Simulation summary

Sr4Cr3O10 in I4/mmm, no. 139, point defect N_O (site 2 of 4), 10% N | r2SCAN (remark: not the ground state) | lattice constant a: 3.839 Å | lattice constant c: 27.68 Å | mean distance from the doped site to its 2 nearest neighbours: 1.831 Å | change in volume per atom: 1.286 %
A15 V3Pd, point defect Zn_V, 8.33% Zn | r2SCAN | lattice constant a: 4.781 Å | mean distance from the doped site to its 14 nearest neighbours: 2.778 Å | change in volume per atom: 0.021 %
PtIn2 in Fm-3m, Ta substituting for In, 6.25% Ta | r2SCAN | lattice constant a: 6.397 Å | mean distance from the doped site to its 4 nearest neighbours: 2.604 Å | change in volume per atom: -0.320 %
PtZn2Al in P63/mmc, Ge substituting for Al, 1 in 8 | r2SCAN | lattice constant a: 4.224 Å | lattice constant c: 8.016 Å | mean distance from the doped site to its 3 nearest neighbours: 2.437 Å | change in volume per atom: 0.219 %
Mg4IrPtAl2 in P-6m2 | r2SCAN | lattice constant a: 4.325 Å | lattice constant c: 8.686 Å | density: 6.356 g/cm³ | mean distance to the nearest neighbour: 2.676 Å | shortest distance between two atoms: 2.497 Å
Pd5CuAs in P4/mmm, no. 123, point defect Si_As, 1 in 4 | r2SCAN | lattice constant a: 3.947 Å | lattice constant c: 6.770 Å | mean distance from the doped site to its 8 nearest neighbours: 2.432 Å | change in volume per atom: -0.842 %
ordered Ta0.5Nb0.5Mo3 in P4/mmm, no. 123, point defect W_Nb, 1 in 4 | r2SCAN | lattice constant a: 4.495 Å | lattice constant c: 6.357 Å | mean distance from the doped site to its 8 nearest neighbours: 2.734 Å | change in volume per atom: -0.400 %
BaNb7O9 in P4/mmm, no. 123 | r2SCAN | lattice constant a: 4.201 Å | lattice constant c: 12.45 Å; vs measured: a = 4.195, c = 12.426 Å (diffraction)
La4SiAs2Se in P2/m, no. 10 | r2SCAN | lattice constant a: 7.589 Å | lattice constant b: 4.374 Å | lattice constant c: 7.596 Å
CdHgZnSe3 in P1, no. 1, point defect Ga_Hg (site 2 of 2), 1 in 4 | r2SCAN | lattice constant a: 4.223 Å | lattice constant b: 6.895 Å | lattice constant c: 11.26 Å | mean distance from the doped site to its 4 nearest neighbours: 2.523 Å | change in volume per atom: -0.444 %
Ga3Al3P4Sb2 in Cm, no. 8 | r2SCAN | lattice constant a: 13.33 Å | lattice constant b: 4.021 Å | lattice constant c: 11.38 Å
Lu2V2SeO7 in P1, close pair | r2SCAN | lattice constant a: 6.593 Å | lattice constant b: 6.721 Å | lattice constant c: 7.910 Å | shortest distance between the two Se atoms: 2.329 Å